Simulation summary

Task: estimate the GFN1-xTB (tight binding) result for SnSi3 (space group R3m) (+0.5% uniaxial strain along [11-20]).
Answer: minimum optical phonon frequency ω_min at the Γ point (imaginary modes negative) 56.97 cm⁻¹

Task: estimate the DFT (LDA) result for CaSrMn2O6 (space group P4/mmm) (remark: not the ground state).
Answer: total magnetic moment per atom 0.6 Bohr magnetons per atom

Task: estimate the DFT-r2SCAN result for ScPbPI2 (space group P-6m2).
Answer: m_h* (harmonic average over directions) 1.088 m₀

Q: What does DFT-PBE give for As₂NbO₁₀Ta (space group No. 6)?
A: The electron effective mass m* is 0.91 m₀.

Q: What does r2SCAN+D3(BJ) give for MoS₂Se₂W (space group No. 8) ((100) plane strained biaxially by -1.5%)?
A: The average volume per atom is 19 Å3/atom.

Q: What does DFT-PBEsol give for zinc diselenide (ZnSe₂) (space group No. 194) (remark: doubtful)?
A: The density of electronic states g(E) within roughly 0.2 eV on either side of the Fermi level is 0.686 states/eV per atom.

Task: estimate the DFT-PBE result for HfZrO4 (space group P4/mmm).
Answer: unit-cell parameter a 3.605 angstrom, cell parameter along the c axis 5.099 angstrom, crystallographic density D_x 8.361 g/cc, nearest-neighbor distance averaged over all atoms 2.207 angstrom and shortest Zr–X distance (X any atom) 2.209 angstrom

Q: What does DFT-PBEsol give for BiNa₆P (space group No. 166)?
A: The unit-cell parameter a is 5.157 angstrom, the cell parameter along the c axis is 25.19 angstrom, the crystallographic density D_x is 3.244 g/cc, the nearest-neighbor distance averaged over all atoms is 3.020 angstrom, the smallest first-neighbour distance of sodium is 2.884 angstrom and the largest Na–ligand distance in the first coordination shell is 3.765 angstrom.

Task: estimate the DFT (LDA) result for cubic perovskite lead titanium oxide (remark: doubtful: it includes the strain energy of another functional's geometry).
Answer: heat of formation -2.6 eV atom⁻¹
Experiment gives PbTiO3 (tetragonal, P4mm) a formation enthalpy of -1145.2 kJ/mol (298 K).

Q: What does HSE06@PBE give for a sheet of InBiSTe2?
A: The calculated direct band gap is 1.484 eV.

Q: What does DFT-PBE give for GeLi₄SiTe₆ (space group No. 8)?
A: The average distance from the Te site to its first coordination shell is 2.705 angstrom.

Q: What does PBE+D3(BJ) give for Cd₃SSeTe (space group No. 8) (Cm site ordering, fraction of unlike pairs = 57%)?
A: The average volume per atom is 30 Å3/atom.

Task: estimate the DFT-PBE result for CrO₂Zr (space group No. 174).
Answer: crystallographic density D_x 6.237 g/cc, nearest-neighbor distance averaged over all atoms 2.130 angstrom, unit-cell parameter a 5.148 angstrom, cell parameter along the c axis 6.098 angstrom and mean bond length between the Cr site and its 6 nearest neighbours 2.171 angstrom

Q: What does DFT-r2SCAN give for Na2MgVF7 (space group Imma)?
A: The largest atomic spin magnetic moment is 1.880 μB.

Task: estimate the DFT-r2SCAN result for NiRu₅Ta₂Ti₂ (space group No. 99).
Answer: density of electronic states g(E) within roughly 0.2 eV on either side of the Fermi level 0.555 states/eV per atom, spin polarisation near the Fermi level -36.19 % and largest atomic spin magnetic moment 0.685 μB

Q: What does MACE-MPA-0 (machine-learned potential) give for Pd2GeSi (space group Pmn21) (+0.75% biaxial strain in the (001) plane)?
A: The energy relative to the unstrained structure is 0.845 meV/atom and the direction-averaged in-plane stress σ_ip (positive for tension) is 1.148 GPa.

Q: What does GFN1-xTB (tight binding) give for a two-dimensional crystal of MoNbS₆W?
A: The density of electronic states g(E) within roughly 0.2 eV on either side of the Fermi level is 0.634 states/eV per atom.

Q: What does DFT-PBEsol give for rock-salt scandium bismuthide (space group No. 225) (+1% strain along [111], no Poisson relaxation)?
A: The nearest-neighbor distance averaged over all atoms is 2.980 angstrom, the smallest first-neighbour distance of bismuth is 2.980 angstrom and the largest Bi–ligand distance in the first coordination shell is 2.980 angstrom.

Task: estimate the DFT-PBE result for FeMnNi₆ (space group No. 123) (+1.6% uniaxial strain parallel to [001]).
Answer: density of electronic states g(E) within roughly 0.2 eV on either side of the Fermi level 0.745 states/eV per atom, spin polarisation near the Fermi level -40.04 %, largest atomic spin magnetic moment 3.379 μB, energy relative to the unstrained structure 1.498 meV/atom and uniaxial stress σ (positive in tension) 2.660 GPa

Task: estimate the DFT-r2SCAN result for wurtzite boron arsenide ((0001) plane strained biaxially by -1.2%).
Answer: average volume per atom 13 Å3/atom
When unstrained BAs (F-43m) is measured, the volume is 13.63 Å³/atom (diffraction).

Task: estimate the DFT-PBEsol result for PdNi7Si8 (space group Cm) (-3% biaxial strain in the (001) plane).
Answer: unit-cell parameter a 10.05 angstrom, unit cell dimension b 6.505 angstrom, cell parameter along the c axis 7.668 angstrom, crystallographic density D_x 6.492 g/cc, nearest-neighbor distance averaged over all atoms 2.264 angstrom and smallest first-neighbour distance of nickel 2.231 angstrom

Q: What does DFT-PBE give for CdMg₂ (space group No. 63)?
A: The average volume per atom is 22 Å3/atom.

Task: estimate the WC result for Ba2LaCu3O7 (space group Pmmm) (+1.6% biaxial strain in the (001) plane, other dimensions held) (remark: doubtful).
Answer: density of electronic states g(E) within roughly 0.4 eV on either side of the Fermi level 0.391 states/eV per atom

Q: What does DFT-PBEsol give for O₄SiSn (space group No. 3) (+1.5% uniaxial strain parallel to [010])?
A: The electron effective mass m* is 0.49 m₀.